DFT results

* Mo$_{4}$P$_{6}$TaW (Pmm2, orthorhombic): PET-MAD-S 1.6 (machine-learned potential) (remark: without LO-TO splitting) top optical phonon 421 cm-1
* CGeNbTi (R3m, rhombohedral): MS2 calculated band gap 0.0 eV
* Ag$_{3}$AuCl$_{4}$ (P-43m, cubic): DFT (PBE) hole mass (harmonic mean over directions) 0.750 m_e
* AlB$_{7}$P$_{8}$ (P-6m2, hexagonal): PBE+D3(BJ) volume 17 Å³/atom
* Pb2ScTaO6 (Pmm2): DFT (PBE) (remark: without LO-TO splitting) top optical phonon 721 cm-1; vs measured: Pb2ScTaO6 (Fm-3m): highest zone-centre phonon 830 cm⁻¹ (Raman scattering)
* HfWFe2 (Pmmm), on the lattice of HfWRu2: LAK net moment 0.9 μB/atom
* SnGe3O8 (Cmmm), -1.5% uniaxial strain along [001]: rigid-ion Morse (force field) volume 10 Å³/atom
* N$_{4}$Sn$_{2}$Zr (P2$_{1}$/m, monoclinic), at 5 GPa: DFT (PBEsol) density 5.984 g/cm³, mean distance to the nearest neighbour 2.035 Å, mean distance from the Zr site to its 4 nearest neighbours 2.071 Å
* In$_{5}$N$_{6}$Sc (P31m, trigonal): DFT (r2SCAN) hole mass (harmonic mean over directions) 0.424 m_e, shear modulus (Hill average) 53.55 GPa, Young's modulus (Hill average) 142.7 GPa, elastic constant C11 220.9 GPa, elastic constant C12 114.4 GPa
* In$_{3}$Ru (P4$_{2}$/mnm, tetragonal), ε_[001] = +1.5%, uniaxial: DFT (r2SCAN) mean electron mass 0.73 m_e
* GaN$_{2}$OTa (C2/m, monoclinic): MACE-MPA-0 (machine-learned potential) energy of formation -1.1 eV/atom
* In6Se7 (P21/m), +0.8% uniaxial strain along [010]: DFT (r2SCAN) volume 26 Å³/atom; vs measured: unstrained In6Se7 (P21): volume 25.55 Å³/atom (diffraction)
* La2CrO6 (I-42m), -0.5% biaxial strain in the (001) plane: PET-OMat-S (machine-learned potential) energy relative to the unstrained cell 0.335 meV/atom, mean in-plane stress, positive in tension -0.672 GPa
* Hf$_{2}$O$_{6}$RbSc (Amm2, orthorhombic): PET-OMat-S (machine-learned potential) volume 14 Å³/atom
* BaHf$_{4}$O$_{12}$PbSr$_{2}$ (I4/mmm, tetragonal), biaxial ε$_{∥}$ = -0.5%, (001) plane: DFT (PBEsol) mean electron mass 0.73 m_e
* GeSb$_{2}$Se$_{4}$ (I-4m2, tetragonal), at 2 GPa: DFT (PBEsol) volume 25 Å³/atom
* HfMgS$_{3}$ (P4mm, tetragonal): RPBE (remark: doubtful: it includes the strain energy of another functional's geometry) energy of formation -1.1 eV/atom
* triple perovskite NiO$_{9}$Sr$_{3}$Ta$_{2}$: PBE+U largest spin moment on one atom 1.800 μB
* C$_{3}$HfTa$_{2}$ (P-3m1, trigonal), biaxial ε$_{∥}$ = -3.6%, (0001) plane: DFT (r2SCAN) density of states within about 0.2 eV of the Fermi level 0.268 states/eV per atom
* S$_{3}$SeTaW (P3m1, trigonal): PBE+D3(BJ) density 8.004 g/cm³, mean distance to the nearest neighbour 2.458 Å, lattice constant a 3.259 Å, lattice constant c 12.18 Å, mean distance from the Ta site to its 6 nearest neighbours 2.457 Å
* MgSn5O6 (P4mm), +0.8% biaxial strain in the (001) plane: PBE+D3(BJ) calculated smallest direct gap 1.560 eV
* Fe$_{8}$Mo$_{3}$Ti (P3m1, trigonal), ε_[0001] = -1.5%, uniaxial: DFT (LDA) density of states within about 0.4 eV of the Fermi level 1.356 states/eV per atom, energy relative to the unstrained cell 2.923 meV/atom, uniaxial stress, positive in tension -5.941 GPa
* Ru5Ni (P-6m2): DFT (PBE) density of states within about 0.2 eV of the Fermi level 1.002 states/eV per atom, Drude plasma energy (mean over directions) 6.857 eV, Drude plasma energy (in the basal plane) 7.348 eV, Drude plasma energy (along c) 5.751 eV, resistivity times mean free path, ρλ (mean over directions) 5.618 10⁻¹⁶ Ω m², resistivity times mean free path, ρλ (in the basal plane) 5.013 10⁻¹⁶ Ω m²
* Al8C3Sn3 (C2/m), at 5 GPa: DFT (PBE) (remark: doubtful) density of states within about 0.4 eV of the Fermi level 0.251 states/eV per atom